Computed values

formula	symmetry	case	method	remark	result	experimental value
Li4Mg3HgHf2O10	#5	-	r2SCAN meta-GGA	-	volume 10 Å³ per atom	-
Mn4Ge	C2/m	(001) surface	r2SCAN meta-GGA	-	E_vac − EF 4.9 eV	-
La2Mn3Pd9P4Te3	#174	-	GGA-PBEsol	-	max. atomic moment 3.69 μB; volume magnetization μ0M 0.00 T; abs(P(EF)) 0.00 %; energy of the lowest non-ferromagnetic order relative to the ferromagnetic state -64 meV per magnetic atom	-
FeHf2ZrN5	#8	-	r2SCAN meta-GGA	-	max. atomic moment 3.15 μB; volume magnetization μ0M 0.00 T; abs(P(EF)) 0.00 %	-
Au2CSe	#1	-	r2SCAN+rVV10	-	magnetic moment 0.0 Bohr magnetons per atom	-
GaSiAsO5	P1	-	r2SCAN+rVV10	-	volume 13 Å³ per atom	-
ZrNbMn2B8	#10	-	r2SCAN meta-GGA	-	ΔEf -0.6 eV atom⁻¹	-
AgCuF4	P21	-	r2SCAN meta-GGA	-	largest altermagnetic splitting between spin-up and spin-down bands 0.22 eV; average altermagnetic spin splitting 0.041 eV; altermagnetic (AM) stabilisation energy ΔE = min(E_non-AM) − min(EAM) 13.3 meV per magnetic atom	-
Cs2Se	Pnma	-	r2SCAN meta-GGA	-	modulus of rigidity (G) 5 GPa; Young's modulus (Y) 14 GPa	-
magnesium metagermanate	#12	-	DD-RSH-CAM with spin-orbit coupling	-	theoretical energy band gap 7.3 eV	MgGeO3 (Pbca): optical gap = 5.68 eV (polycrystal, 295 K, diffuse reflectance)
NiFe2Cl6	#4	-	r2SCAN+U+rVV10	-	ΔEf -1.2 eV atom⁻¹	-
Lu3InC	#194	-	r2SCAN meta-GGA	-	volumetric mass density 9.76 g/cm^3; energy relative to competing phases 98 meV per atom; cohesive energy Ec 5.21 eV atom⁻¹; Fermi-level density of states 0.14 per eV per atom	-
orthorhombic beryllium silicon nitride	-	-	r2SCAN meta-GGA	-	modulus of rigidity (G) 188 GPa; Young's modulus (Y) 446 GPa	-
PtAlNbO6	#60	-	r2SCAN meta-GGA	-	volume 10 Å³ per atom	-
Li2Ti2VN5	P-3m1	-	r2SCAN meta-GGA	-	theoretical energy band gap 0.0 eV	-
KAg5Te2Se	P42/mnm	-	r2SCAN+rVV10	-	volumetric mass density 6.94 g/cm^3; cohesive energy Ec 3.06 eV atom⁻¹; Fermi-level density of states 0.024 per eV per atom	-
SC16 gallium(III) arsenide(312) surface	#205	-	r2SCAN meta-GGA	-	surface energy σ 0.6 J/m^2	GaAs (zinc-blende, F-43m): surface energy = 0.86 J/m² ((110) face)
HfNi4As4	#6	-	r2SCAN+rVV10	-	volume 14 Å³ per atom	-
Cu2PtRuO5	#10	-	r2SCAN meta-GGA	the magnetic order is undecided	max. atomic moment 0.79 μB; volume magnetization μ0M 0.01 T; abs(P(EF)) 3 %	-
Ca2MnFeO5	Pnma	-	r2SCAN+U	-	volume 12 Å³ per atom	-
KAl2TaO6	#12	ISPIN = 1	r2SCAN meta-GGA	-	volume 13 Å³ per atom	-
RuNb2O6	#60	-	r2SCAN meta-GGA	-	volumetric mass density 6.31 g/cm^3; energy relative to competing phases 31 meV per atom; cohesive energy Ec 6.44 eV atom⁻¹	-
Al7Te10	#155	-	r2SCAN+rVV10	-	ΔEf -0.5 eV atom⁻¹	-
La4Tc3O10(OH)4	#5	-	r2SCAN+rVV10, by a search for non-collinear orders	-	total magnetization from a noncollinear calculation 0.00 μB per formula unit	-
C6ON4Se4	Cm	-	HSE06+D3	-	theoretical energy band gap 1.3 eV	-
thallium gallium selenide	#15	-	DD-r2SCANH with spin-orbit coupling	-	difference between the lowest direct and fundamental band gaps (E_dir − Eg) in DD-r2SCANH 0.19 eV	-
MgFe2O4	Fd-3m	-	r2SCAN+U	-	volume 11 Å³ per atom	volume = 10.43 Å³/atom (diffraction)
Cs8AuTl6In5	#167	-	r2SCAN+rVV10	-	magnetic moment 0.0 Bohr magnetons per atom	-
MnInAl2	#129	-	r2SCAN meta-GGA	-	volume 17 Å³ per atom	-
RuSF2	#14	-	r2SCAN+rVV10	-	volumetric mass density 5.11 g/cm^3; cohesive energy Ec 4.31 eV atom⁻¹; Fermi-level density of states 0.267 per eV per atom	-
alpha-lanthanum metaborate	-	-	r2SCAN+rVV10	-	volumetric mass density 4.25 g/cm^3; cohesive energy Ec 7.04 eV atom⁻¹	density = 4.2 g/cm³ (single crystal, X-ray density, X-ray diffraction)
Ca7Ni13	#187	-	r2SCAN meta-GGA	-	modulus of rigidity (G) 39 GPa; Young's modulus (Y) 103 GPa	-